Calculated properties

When rhombohedral HgMg4S2Te3 (#160) is calculated with PBEsol, the average volume per atom is 29 Å³/atom.

We ran PET-OMat-S (machine-learned potential) on trigonal Cu2ZrP2 (#164) and found that its average volume per atom is 16 Å³/atom.

We ran BLYP on D022 VNi3 and found that its average volume per atom is 12 Å³/atom. In experiments on VNi3 (I4/mmm), the volume is 11.14 Å³/atom (diffraction).

We ran PET-OMat-S+D3(BJ) (machine-learned potential) on triclinic CdAl2SeTe3 (#1) and found that its average volume per atom is 30 Å³/atom.